Ba2GaSbO6 in Fm-3m | LDA | volume 12.9 Å³ per atom
KNi2Se2 in I4/mmm, at 4 GPa | SevenNet-l3i5 (machine-learned potential) (remark: doubtful: it relaxed to a cell whose proportions differ from the given one's by over 8%) | volume 18.1 Å³ per atom [lab value: KNi2Se2 (I4/mmm) at ambient pressure: volume = 20.49 Å³/atom (300 K, diffraction)]